First-principles data

Q: What does hybrid DFT (HSE06) give for AlGaN2 (No. 160) (1 + 1 superlattice)?
A: The volume is 11 Å^3/atom.

In the lab, TaPt3 (Pmmn) shows a volume of 15.39 Å³/atom (diffraction).
Q: What does MACE-MPA-0 (machine-learned potential) give for TaPt3 (No. 187)?
A: The volume is 16 Å^3/atom.